{"formula": "Y2Ni12As7", "sg": "P-6, No. 174", "case": "+1% biaxial strain in the (0001) plane", "xc": "PET-OMat-S (machine-learned potential)", "atomic volume [Å³ per atom]": 14.0}
{"formula": "GaAl3P3As", "sg": "Cm, No. 8", "case": "+1% biaxial strain in the (001) plane", "xc": "GLLB-SC", "electron band mass [mₑ]": 0.40}
{"formula": "Cu2ZnSnSe4", "sg": "I-42m, No. 121", "observed": "volume = 22.93 Å³/atom (diffraction)", "xc": "DFT (PBEsol)", "atomic volume [Å³ per atom]": 22.7}
{"formula": "GaAlN2", "sg": "P3m1, No. 156", "case": "-1.5% uniaxial strain along [0001]", "xc": "PET-OMat-S (machine-learned potential)", "remark": "without LO-TO splitting", "highest optical phonon frequency at Γ [cm-1]": 702}
{"formula": "Ni", "sg": "Im-3m", "observed": "Ni (bcc, Im-3m): saturation moment per atom = 0.52 μB (film under 3.5 nm thick on GaAs(001))", "xc": "DFT-LDA", "net spin moment [μ_B/atom]": 0.37}
{"formula": "Al4AsP3", "sg": "P-43m, No. 215", "xc": "PET-OMat-S (machine-learned potential)", "formation energy per atom [eV per atom]": -0.59}
{"formula": "Ba2TaRuO6", "sg": "P4/mmm, No. 123", "xc": "optB88-vdW", "net spin moment [μ_B/atom]": 0.08}
{"formula": "Mg3Zn5S7Se", "sg": "P3m1, No. 156", "case": "+2% biaxial strain in the (11-20) plane, other dimensions held", "xc": "DFT (PBEsol)", "energy relative to the unstrained structure [meV per atom]": 7.376, "direction-averaged in-plane stress σ_ip (positive for tension) [GPa]": 2.903}
{"formula": "Co2FeCd", "sg": "Fm-3m, No. 225", "xc": "LDA (VWN)", "net spin moment [μ_B/atom]": 1.33}
{"formula": "Ga2SeS", "sg": "P63mc, No. 186", "case": "-0.5% biaxial strain in the (0001) plane", "xc": "PBE+D3(BJ)", "hole effective mass (harmonic mean over directions) [mₑ]": 0.331, "energy relative to the unstrained structure [meV per atom]": 0.560, "direction-averaged in-plane stress σ_ip (positive for tension) [GPa]": -0.618}
{"formula": "VSnS4", "sg": "Cmmm, No. 65", "case": "at 6 GPa", "xc": "DFT (PBE)", "net spin moment [μ_B/atom]": 0.17}
{"formula": "B2 AlRu", "sg": "Pm-3m, No. 221", "xc": "MS2", "DOS near E_F (about ±0.2 eV) [states/eV per atom]": 0.784, "average v_F [10⁵ m/s]": 5.567}